Crystal & Symmetry & Case & Method & Remark & Result & experimental value \\
\hline
BiAgK$_2$ & Cmcm & -0.75% uniaxial strain along [100] & GLLB-SC & - & calculated band gap 2.01 eV & - \\
CaBaF$_4$ & R-3m & -1% biaxial strain in the (0001) plane & GGA-PBE & - & cell volume per atom 17.2 A^3/atom & - \\
HgCdSe$_2$ & P3m1 & - & Stillinger-Weber (force field) & - & cell volume per atom 27.9 A^3/atom & - \\
Sb$_2$Se$_2$Te & - & two-dimensional crystal, -1.5% biaxial strain in its plane & GGA-PBE & - & calculated minimum vertical band gap 1.026 eV & - \\
SnCr$_3$P & P-42$_1$m & - & GGA-PBEsol & doubtful & enthalpy of formation 0.12 eV/atom & - \\
NbBiSe$_4$ & P-6m2 & - & DFT-LDA & - & enthalpy of formation -0.36 eV/atom & - \\
w-BN & P63mc & +3% biaxial strain in the (0001) plane, other dimensions held & GGA-PBE & without LO-TO splitting & highest optical phonon frequency at Γ 1076 cm-1 & unstrained BN (hexagonal, AA' stacking, P63/mmc): highest zone-centre phonon 1366 cm⁻¹ (Raman spectroscopy) \\
Al$_2$ScInN$_4$ & Cm & - & vdW-DF2 & - & enthalpy of formation -1.33 eV/atom & - \\
InAg$_9$AuSb & Pm & - & MACE-MPA-0 (machine-learned potential) & - & cell volume per atom 19.0 A^3/atom & - \\
CdPbSeTe & Amm2 & - & rSCAN & - & DOS within ~0.2 eV of E$_F$ 0.091 states/eV per atom & - \\
Cu3Ti4O12 & Im-3 & on the lattice of Cu3Sn4O12 & GGA-PBEsol & - & DOS within ~0.4 eV of E$_F$ 0.350 states/eV per atom & - \\
Sn$_2$GeSi$_3$N$_8$ & Pm & - & PBE0@PBE & - & calculated band gap 3.84 eV & - \\
Ag$_3$Ta & Pm-3m & - & PET-MAD-S 1.6 (machine-learned potential) & without LO-TO splitting & highest optical phonon frequency at Γ 157 cm-1 & - \\
SiGe & Pmm2 & - & vdW-DF & - & calculated minimum vertical band gap 0.751 eV & - \\
Al4PAs3 & Pmm2 & +3% biaxial strain in the (001) plane & PBEsol+D3(BJ) & - & cell volume per atom 22.2 A^3/atom & - \\
cubic caesium hexafluoroaluminate & - & +1% uniaxial strain along [111] & MACE-MPA-0 (machine-learned potential) & - & cell volume per atom 21.0 A^3/atom & unstrained Cs3AlF6 (Fm-3m): volume 20.26 Å³/atom (diffraction) \\